{"compound": "InNbO4", "space_group": "Cmmm, #65", "system": "+2.4% biaxial strain in the (010) plane", "measured": "unstrained InNbO4 (P2/c): volume 11.96 Å³/atom (diffraction)", "method": "PET-OMat-S (machine-learned potential)", "cell volume per atom [A^3/atom]": 13.4}
{"compound": "K3CrF7", "space_group": "P4/mbm, #127", "system": "spins ferromagnetic", "method": "vdW-DF2", "cell volume per atom [A^3/atom]": 16.1}
{"compound": "marcasite RuP2", "method": "PBEsol0", "calculated smallest valence-to-conduction band gap at the same k-point [eV]": 2.485}
{"compound": "ZrSiO4", "space_group": "P63mc", "measured": "ZrSiO4 (zircon, I41/amd): density 4.5 g/cm³ (approximate theoretical density)", "method": "PBEsol", "mass density [g/cm^3]": 2.172, "average distance from each atom to its closest neighbor [Å]": 1.680, "unit-cell parameter a [Å]": 5.836, "c lattice constant [Å]": 9.504, "mean bond length between the Zr site and its 4 nearest neighbours [Å]": 1.942}
{"compound": "Sc4O3Te3", "space_group": "P2/m", "method": "PBE", "cell volume per atom [A^3/atom]": 19.3}
{"compound": "epsilon-Co", "space_group": "P4_132, #213", "measured": "Co (P63/mmc): ordered moment 1.72 μB (for Co, 0 K, neutron diffraction)", "method": "LDA", "average DOS within approximately ±0.4 eV of the Fermi level [states/eV per atom]": 1.171, "spin polarization ratio near the Fermi energy [%]": -49.97, "maximum spin magnetic moment on a single atom [Bohr magnetons]": 1.645}
{"compound": "ordered AlP0.5As0.5", "space_group": "R3m, #160", "method": "mBJ", "calculated bandgap energy [eV]": 2.15}
{"compound": "tetragonal BaTiO3", "system": "at 2.5 GPa", "measured": "BaTiO3 (tetragonal perovskite, P4mm) at ambient pressure: highest zone-centre phonon 520 cm⁻¹ (powder, 300 K, Raman spectroscopy)", "method": "PET-OMat-S (machine-learned potential)", "remark": "without LO-TO splitting", "maximum zone-center phonon frequency (no LO-TO splitting) [cm⁻¹]": 545}
{"compound": "PbSi3C4", "space_group": "Amm2, #38", "method": "PBEsol", "hole eff. mass (directional harmonic avg.) [m₀]": 0.375, "Voigt–Reuss–Hill shear modulus [GPa]": 128.1, "VRH Young's modulus [GPa]": 311.1}
{"compound": "ordered Hf0.5Zr0.5O2", "space_group": "P2_1, #4", "method": "PBE", "cell volume per atom [A^3/atom]": 11.8}
{"compound": "Cd3In2GeO8", "space_group": "Cm", "method": "LDA", "shortest center-to-vertex distance in the O coordination polyhedron [Å]": 1.759, "longest O–neighbour distance in the first coordination sphere [Å]": 2.220}
{"compound": "ScPb2TaO6", "space_group": "Amm2", "system": "+3% biaxial strain in the (100) plane", "method": "SevenNet-0+D3(BJ) (machine-learned potential)", "strain energy [meV atom⁻¹]": 12.18, "avg. in-plane stress (+ = tension) [GPa]": 4.174}